compound & symmetry & system & measured & method & remark & formation energy from the elements [eV/atom] \\
\hline
GePt2Si & P21/m, monoclinic & - & - & DFT (PBE) & - & -0.56 \\
orthorhombic H2Sr & - & - & formation enthalpy = -177 kJ/mol (α, PbCl2 type, 298 K) & DFT (PBEsol) & - & -0.59 \\
B2MoP2Ta2W3 & Pm, monoclinic & - & - & TPSS & doubtful: it includes the strain energy of another functional's geometry & -0.37 \\
S3SeSn4 & Pm, monoclinic & 2D form, 1L & - & DFT-LDA & doubtful: it includes the strain energy of another functional's geometry & -0.40 \\
Hf6O16SiSn & C2/m, monoclinic & - & - & DFT (PBE) & - & -3.12 \\
AlSc3 & P63/mmc, hexagonal & - & - & DFT (PBEsol) & - & -0.28 \\
GeHfO8W2 & Immm, orthorhombic & - & - & DFT (PBE) & doubtful: it includes the strain energy of another functional's geometry & -2.12 \\
CoGePtSi & Pmc21, orthorhombic & - & - & DFT (PBE) & doubtful: it includes the strain energy of another functional's geometry & -0.47 \\
Fe3Ni4Pt & I4/mmm, tetragonal & - & - & DFT (PBEsol) & - & -0.08 \\
Cd4HgSe3Te3Zn & Cm, monoclinic & - & - & SevenNet-l3i5 (machine-learned potential) & - & -0.47 \\
Ge3N8Si3 & Pm, monoclinic & - & - & RPBE & doubtful: it includes the strain energy of another functional's geometry & -0.39 \\
GeSiTi2 & Pmn21, orthorhombic & - & - & rSCAN & doubtful: it includes the strain energy of another functional's geometry & -0.71 \\
PtRh & P4/mmm, tetragonal & - & - & DFT (PBEsol) & - & -0.02 \\
WMoS2Se2 & Cm & sheet, 1 layer & - & PBE+D3(BJ) & - & -0.70 \\
HfSSe & P3m1 & sheet, 1 layer & - & PET-OMat-S+D3(BJ) (machine-learned potential) & - & -1.42 \\
Ag5Mg3 & C222, orthorhombic & - & - & DFT-LDA & - & -0.22 \\
CuS2Sb & Pnma, orthorhombic & - & formation enthalpy = -126.9 kJ/mol (powder, 298 K, EMF with a Cu+ solid electrolyte) & DFT-LDA & doubtful: it includes the strain energy of another functional's geometry & -0.36 \\
Al2SeTe & R3m, rhombohedral & - & - & DFT-LDA & doubtful: it includes the strain energy of another functional's geometry & -0.47 \\
AsGaIn3Sb3 & Aem2, orthorhombic & - & - & DFT (PBEsol) & - & -0.10 \\
HfSi2Zr & P21/m, monoclinic & - & - & RPBE & doubtful: it includes the strain energy of another functional's geometry & -0.85 \\
Cl2CsO6Rb & R3m, rhombohedral & - & - & MACE-MPA-0 (machine-learned potential) & - & -0.94 \\
AsGaIn2P2 & P3m1, trigonal & - & - & DFT-LDA & doubtful: it includes the strain energy of another functional's geometry & -0.22 \\
HfO3Zn & R3c, rhombohedral & - & - & DFT (PBEsol) & - & -2.64 \\
Al2GaInSb4 & P-4m2, tetragonal & - & - & MACE-MPA-0+D3(BJ) (machine-learned potential) & - & -0.08 \\